First-principles data

According to r²SCAN, the orthorhombic MgCuAl$_2$(010) surface in Cmcm, No. 63 (t$_{film}$ = 4.6 Å) has a calculated band-gap energy of 0.00 eV.
According to GGA-PBEsol, gallium-site lead (site 2 of 2) in orthorhombic Ga$_3$AlP$_4$ in Amm2, No. 38 (1 in every 12 substituted) (remark: doubtful: it includes the strain energy of another functional's geometry) has a substitution energy of 2.16 eV.
According to GGA-PBE, the trigonal NbTaC(11$\bar{2}$0) surface in P3m1, No. 156 (t$_{film}$ = 7.8 Å) has a surface energy γ of 3.22 J/m^2.
At the GGA-PBEsol level, nitrogen-site oxygen (site 1 of 2) in β-tin nitride (1 in every 16 substituted) shows a lattice constant a of 8.839 Å, a cell parameter along the c axis of 3.459 Å, an average of the 3 shortest interatomic distances from the doping site of 2.091 Å and a lattice volume change on a per-atom basis of 0.875 %.
At the GGA-PBEsol level, monoclinic InGa$_2$As$_3$ in Cm, No. 8 shows a bulk modulus K of 61 GPa.
According to GGA-PBE, the (010) surface of Ta2O5 in Cmmm (19.5 Å film) has an electron affinity of 4.63 eV. When Ta2O5 (phase not stated) is measured, the electron affinity is 3.3 eV.
According to GGA-PBEsol, the monoclinic GeSiN$_2$O(001) surface in P2$_1$, No. 4 (t$_{film}$ = 9.6 Å) has an electron affinity of 3.84 eV.
According to PET-OMat-S (machine-learned potential), a neutral N vacancy (site 2 of 6) in ScGa2Al3N6 in Cm (36-atom cell, from the pure elements) has a defect formation enthalpy ΔH$_f$ of 3.38 eV.
According to r²SCAN, tetragonal ThPd$_2$Si$_2$ in I4/mmm, No. 139 has a V/N of 17.8 Å³/atom.
According to GGA-PBEsol, monoclinic Sc$_2$TaNbO$_8$ in P2, No. 3 has a V/N of 11.6 Å³/atom.
At the LDA level, potassium-site strontium in tetragonal KMgP in P4/nmm, No. 129 (1 in every 8 substituted) (remark: doubtful) shows a total spin moment m$_s$ of the cell of 0.000 μ_B and a maximum local spin moment of 0.000 μ_B.
At the SevenNet-0 (machine-learned potential) level, tetragonal MoWO$_6$ in P4mm, No. 99 shows a V/N of 14.5 Å³/atom.
At the PET-OMAD-S (machine-learned potential) level, monoclinic BAl$_3$N$_4$ in Cm, No. 8 shows a V/N of 9.3 Å³/atom.
According to GGA-PBE, monoclinic Bi$_4$PO$_4$Cl in C2/m, No. 12 has a V/N of 19.5 Å³/atom.
At the GGA-PBE level, chromium-site magnesium in monoclinic AgCrZrSe$_4$ in P2/m, No. 10 (1 in every 4 substituted) (remark: doubtful: the moment doesn't fit the electron count, so bands are partly filled on this k-mesh) shows a total spin moment m$_s$ of the cell of 8.295 μ_B and a maximum local spin moment of 2.707 μ_B.
At the GGA-PBE level, the cubic lanthanum hexaboride(110) surface in Pm$\bar{3}$m, No. 221 (t$_{film}$ = 8.8 Å) shows a surface energy γ of 2.80 J/m^2.
According to HSE, the B1 cadmium sulfide(110) surface (t$_{film}$ = 17.2 Å) has a valence band maximum below the vacuum level of 5.55 eV. When CdS (phase not stated) is measured, the ionisation energy is 6.7 eV (single crystal, (110) face, 1x1 surface).
According to GGA-PBEsol, germanium-site antimony in tetragonal Ge$_2$SiN$_4$ in I$\bar{4}$2d, No. 122 (1 in every 8 substituted) has a substitution energy of 3.42 eV.
According to PET-OMat-S (machine-learned potential), orthorhombic TaNbP$_2$ in Imm2, No. 44 (remark: without LO-TO splitting) has an ω$_{max}$(Γ) of 382 cm⁻¹.
According to GGA-PBE, HP3-silicon disulfide has a V/N of 23.2 Å³/atom. As measured, it has a volume of 21.34 Å³/atom (diffraction).
At the r²SCAN+D4 level, nitrogen-site carbon in cubic boron nitride in F$\bar{4}$3m, No. 216 (1 in every 27 substituted) (remark: doubtful: it includes the strain energy of another functional's geometry) shows a substitution energy of 4.82 eV.
At the LDA level, the neutral lithium interstitial in tetragonal SnGeO$_2$ in P4/nmm, No. 129 (pure-element reservoirs, 32-atom supercell) (remark: doubtful: it includes the strain energy of another functional's geometry) shows a defect formation enthalpy ΔH$_f$ of 0.14 eV.
According to optB88-vdW, cadmium-site aluminum in orthorhombic CdB$_4$Sn in Pmmm, No. 47 (1 in every 4 substituted) (remark: doubtful: it includes the strain energy of another functional's geometry) has a substitution energy of -0.42 eV.
According to LDA (VWN), the CsCl-type AuMg(110) surface (t$_{film}$ = 9.2 Å) has an electronic DOS in a window of about ±0.2 eV centered on the Fermi energy of 0.345 states/eV per atom.
At the PBE+D3(BJ) level, a freestanding sheet of orthorhombic MnFeSeTe in Pmm2, No. 25 (N = 2 layers) shows a cleaving energy of 0.64 J/m^2.
At the SevenNet-l3i5 (machine-learned potential) level, hexagonal lutetium in P6$_3$/mmc, No. 194 shows a V/N of 29.5 Å³/atom. Experimentally, it has a volume of 29.69 Å³/atom (diffraction).
At the PBE+D3(BJ) level, neutral tellurium on the selenium site in rhombohedral Sb$_2$Se$_2$Te in R$\bar{3}$m, No. 166 (35-site supercell) shows an average nearest-neighbor outward relaxation at the defect site of 0.055 Å and a max. displacement of host atoms of 0.062 Å.
At the r²SCAN level, the rhombohedral CsCrS$_2$(11$\bar{2}$0) surface in R$\bar{3}$m, No. 166 (t$_{film}$ = 5.5 Å) shows an electron affinity of 2.66 eV.
At the GGA-PBEsol level, orthorhombic aluminum antimonide in Cmcm, No. 63 shows a lattice constant a of 5.605 Å, a length of lattice vector b of 6.273 Å and a cell parameter along the c axis of 5.220 Å.
At the GGA-PBE level, monoclinic Ga$_5$AlSb$_4$As$_2$ in C2, No. 5 shows a heat of formation of -0.22 eV/atom.
According to rev-vdW-DF2, Bi substituting for Nb in NbWSe4 in P-3m1 (25% Bi) has an electronic DOS in a window of about ±0.4 eV centered on the Fermi energy of 0.409 states/eV per atom.
At the GGA-PBEsol level, the orthorhombic AgInCuSn(100) surface in Pmn2$_1$, No. 31 (t$_{film}$ = 4.1 Å) shows a surface energy γ of 0.80 J/m^2.